Calculated properties

formula & symmetry & system & functional & atomic volume [Å3/atom] & measured \\
\hline
cubic Au₃La & Fm3̄m, #225 & - & vdW-DF-cx & 21.7 & - \\
trigonal ordered MgSe₀.₂₅Te₀.₇₅ & P3m1, #156 & under biaxial strain of +1.5% in the (0001) plane & PET-OMat-S (machine-learned potential) & 33.1 & - \\
cubic PtPdSi & F4̄3m, #216 & [001] axis strained uniaxially by +1.5% & rev-vdW-DF2 & 15.6 & - \\
monoclinic CoMoGe₂ & P2₁, #4 & [010] axis strained uniaxially by -1% & DFT-PBEsol & 13.7 & - \\
hexagonal Ti₄CdAlC₂ & P6̄m2, #187 & - & MACE-MPA-0 (machine-learned potential) & 14.5 & - \\
Zn2SSe & R3m & +0.8% uniaxial strain along [0001] & SevenNet-0 (machine-learned potential) & 22.0 & - \\
TiSi2O6 & C222 & C222 order with 67% unlike pairs & DFT (LDA) & 15.5 & - \\
trigonal Co₂Pd & P3̄m1, #164 & under biaxial strain of -2% in the (0001) plane & DFT-PBEsol & 11.7 & - \\
wurtzite GaN & P6₃mc, #186 & - & DFT (r2SCAN) & 11.4 & volume 11.52 Å³/atom (diffraction) \\
CuInO2 & P4mm & at 6 GPa & SevenNet-l3i5 (machine-learned potential) & 12.2 & CuInO2 (R-3m) at ambient pressure: volume 13.60 Å³/atom (diffraction) \\
Ta3NbC4 & Cmmm & +2% biaxial strain in the (001) plane & DFT-PBEsol & 11.3 & - \\
TiMo2C3 & P-6m2 & +3% biaxial strain in the (0001) plane & SevenNet-l3i5 (machine-learned potential) & 10.9 & - \\
NbMoAs4 & Cm & -1.2% uniaxial strain along [010] & PET-MAD-S 1.6 (machine-learned potential) & 17.7 & - \\
Cu3Au-type PdAu₃ & - & - & MACE-MPA-0 (machine-learned potential) & 17.3 & - \\
hexagonal HfAuGe & P6̄2m, #189 & under an applied pressure of 2 GPa & MACE-MPA-0 (machine-learned potential) & 17.9 & - \\
trigonal Zr₂HfCN₂ & P3m1, #156 & - & DFT-PBE & 12.3 & - \\